Calculated properties

compound; space group; theory; remark; result; observed
triclinic C28H12F4N4O2S2; P-1; PET-MAD-S 1.6+D3(BJ) (machine-learned potential); -; volume 11 Å³ per atom; volume 11.58 Å³/atom (298 K, diffraction)
rhombohedral Si; R-3m; PBEsol; doubtful; mean Fermi velocity 14.71 10⁵ m/s; -